- Sb3Sn4Te (Cmmm), neutral Sb self-interstitial (Sb_i), 32-atom cell, from the pure elements: SG4 (remark: doubtful: it includes the strain energy of another functional's geometry) energy of formation 1.21 eV
- Pb3SnSe2Te2 (Cm), (010) surface, 11.0 Å film: HISS EA 3.88 eV
- Co2FeGa (Fm-3m), Ru on the Fe site (RuFe), 1 in 8: DFT-r2SCAN unit-cell edge length a 5.694 Å, average of the 8 shortest interatomic distances from the doping site 2.492 Å, ΔV/V (per-atom volumes) 1.219 %
- Mo2V2S3Se5 (P3m1), Bi substituting for V (next to 6 Se), 1 in 6: HSE12 total spin magnetic moment of the cell 5.395 μB, maximum local spin moment 1.362 μB
- Li3VOF5 (P1), neutral Li vacancy (site 1 of 3), 30-atom cell, from the pure elements: DFT-PBEsol energy of formation 3.22 eV
- Cd3MgPo4 (I-42m), In on the Mg site (InMg), 1 in 4: r²SCANh (remark: doubtful) total spin magnetic moment of the cell 1 μB
- PdTe2 (P-3m1), Zr substituting for Pd, 1 in 9: PET-OMAD-S (machine-learned potential) ΔE_sub -0.55 eV
- Ga2O4Sr (Ama2), N on the O site (NO) (site 1 of 3), 1 in 24: BLYP+D3(BJ) (remark: doubtful: it includes the strain energy of another functional's geometry) ΔE_sub 4.73 eV
- MgLaIrGe2 (I-4m2), (100) surface, 8.3 Å film: DFT-HSE06 (remark: doubtful: it includes the strain energy of another functional's geometry) E_surf 1.30 J m⁻²
- N3WY(001) (C2/c), 11.6 Å film: HSEsol VBM depth below vacuum 6.28 eV
- InAl3As3Sb (Cm), (010) surface, 4.2 Å film: DFT-HSE06 calculated E_gap 2.36 eV
- Al3Pd4Zr(10-10) (R-3m), 5.0 Å film: DFT-HSE06 (remark: doubtful: it includes the strain energy of another functional's geometry) E_surf 1.43 J m⁻²
- Cu2HgI4 (P-42m), Br on the I site (BrI), 1 in 16: DFT-HSE06 (remark: doubtful: it includes the strain energy of another functional's geometry) ΔE_sub -0.17 eV
- CuBS2 (I-42d), Br substituting for S, 1 in 16: r²SCAN+D4 total spin magnetic moment of the cell 1 μB, maximum local spin moment 0.194 μB
- Nb2Ru3Al (P4/mmm), (110) surface, 8.8 Å film: DFT-HSE06 (remark: doubtful) mean density of states in a window of roughly ±0.2 eV centred on EF 0.363 states/eV per atom
- Ta13W3 (Amm2): optB88-vdW mean density of states in a window of roughly ±0.4 eV centred on EF 1.152 states/eV per atom
- Ge2Sc2Te5 (R3m), neutral Ge self-interstitial (Ge_i), 36-atom cell: rVV10 mean density of states in a window of roughly ±0.4 eV centred on EF 0.268 states/eV per atom
- CaRhAl5 (P4/mmm): DFT-PBEsol mean density of states in a window of roughly ±0.4 eV centred on EF 0.355 states/eV per atom
- Mg3La3AuIn2 (P-62m), (10-10) surface, 6.6 Å film: DFT-HSE06 calculated E_gap 0.00 eV
- Fe6Co5Ni (P-3m1), (10-10) surface, 6.9 Å film: EAM (force field) E_surf 1.95 J m⁻²
- Au3Mg2PdZn10 (Cm): DFT-r2SCAN ΔHf -0.24 eV per atom
- Ti2Co6B (Fm-3m), (111) surface, 12.5 Å film: PBEsol+DMFT largest local d moment surviving at long times in the paramagnet 0.478 μB, max. d-shell μ_inst 1.613 μB, quasiparticle mass renormalisation 1.716
- InPd2(110) (C2/m), 14.7 Å film: DFT-r2SCAN E_surf 1.46 J m⁻²
- AlSbTe3(001) (P-1), 21.5 Å film: DFT-HSE06 (remark: doubtful: it includes the strain energy of another functional's geometry) E_surf -0.02 J m⁻²
- Pt14RhW (P4/mmm), neutral antisite W on the Pt sublattice (WPt) (site 2 of 5), 32-atom cell: DFT-r2SCAN mean radial shift ⟨Δr⟩ of the defect's first neighbours (negative if inward) -0.061 Å, greatest distance moved by any host atom 0.064 Å
- GaInS2 (P63mc), sheet, 2 layers: vdW-DF-cx conduction-band effective mass 0.21 m_0
- Na2MnNiO4 (P2/m), neutral Mn-on-Ni antisite, 32-atom cell, from the pure elements: DFT-PBEsol (remark: doubtful: two programs disagree under PBEsol) energy of formation -1.96 eV
- Ni, Zr at a substitutional site (ZrNi), 1 in 27: DFT-PBEsol ΔE_sub -0.92 eV
- Al3AsIn3P5 (Pmm2): GW (G₀W₀@r²SCAN) calculated largest spacing between adjacent energy levels near the Fermi level 1.916 eV, calculated occupied-unoccupied gap 1.916 eV
- C5Mo2Si2Ta (P3m1), neutral Li interstitial (Li_i), 40-atom cell: DFT-PBEsol mean density of states in a window of roughly ±0.4 eV centred on EF 0.456 states/eV per atom
- cuprite Cu2O: DFT-HSE06 calculated minimum direct band gap 2.082 eV; vs observed: band gap 2.17 eV (cuprite, single crystal, 1.2 K, optical absorption)
- AgTlI2 (I4/mcm), (100) surface, 8.2 Å film: DFT-PBEsol EA 4.29 eV